Simulation summary

[SCAN+rVV10] PdC2 (Pa-3), on the lattice of PdN2: density of states N(E) averaged over approximately E_F ± 0.4 eV = 0.286 states/eV per atom
[PBEsol] Mg₃N₂ (trimagnesium dinitride) (R3̄c), -1% [0001] uniaxial strain (remark: without LO-TO splitting): highest optical phonon frequency at Γ = 558 1/cm
[rVV10] PoSe₂ (C2/m) (remark: doubtful: it relaxed to a cell whose proportions differ from the given one's by over 8%): lowest ω_opt(Γ) (< 0 if imaginary) = 25.30 1/cm
[r2SCAN] CdHg₅S₂Se₄ (P1), -1% (001) biaxial strain: mean atomic volume = 27.9 Å³/atom
[PBEsol] NbVPt₂ (P4/mmm) (remark: without LO-TO splitting): highest optical phonon frequency at Γ = 253 1/cm
[SevenNet-l3i5 (machine-learned potential)] KNaLiVS₄ (I4̄): lowest ω_opt(Γ) (< 0 if imaginary) = 64.55 1/cm
[AM05] Hg3In3As2PSe3 (Cm) (remark: doubtful: it includes the strain energy of another functional's geometry): energy of mixing ΔE_mix (reference states: HgInAsSe and HgInPSe, both in space group R3m) = 0.191 meV/atom
[HSE06] Sr₅MgS₆ (C2/m): mean atomic volume = 25.8 Å³/atom
[optB88-vdW] NaAcSeTe (R3m): mean atomic volume = 33.3 Å³/atom
[revTPSS] fluorite cerium(IV) oxide, -3% (110) biaxial strain: mean atomic volume = 13.0 Å³/atom; vs experiment: unstrained CeO2 (Fm-3m): volume 13.20 Å³/atom (diffraction)
[PBEsol] Hf₂WAu (P4/mmm) (remark: without LO-TO splitting): highest optical phonon frequency at Γ = 165 1/cm
[HSE06] Ba₂CaPbSe₄ (P2/m): computed direct gap E_g,dir = 2.931 eV